{"compound": "Se", "space_group": "R-3", "method": "r2SCAN+rVV10", "volume [Å³ per atom]": 27.2, "measured": "volume 27.51 Å³/atom (diffraction)"}
{"compound": "orthorhombic SnSb2O7", "space_group": "Pnma, #62", "method": "r2SCAN+rVV10", "volume [Å³ per atom]": 11.7}
{"compound": "rhombohedral CaSnN2", "space_group": "R-3m, #166", "method": "r²SCAN", "volume [Å³ per atom]": 13.1}
{"compound": "monoclinic ZnCrF4", "space_group": "P2/c, #13", "method": "r2SCAN+U", "volume [Å³ per atom]": 12.0}
{"compound": "Ac2Si3O9", "space_group": "I23", "method": "r²SCAN", "volume [Å³ per atom]": 11.9}
{"compound": "monoclinic Ba2CuTe3", "space_group": "C2/m, #12", "method": "r²SCAN", "volume [Å³ per atom]": 39.4}
{"compound": "tetragonal CrTiO4", "space_group": "I41/a, #88", "method": "r2SCAN+U", "volume [Å³ per atom]": 10.0}
{"compound": "HfVPt6", "space_group": "Fm-3m", "method": "r²SCAN", "volume [Å³ per atom]": 15.5}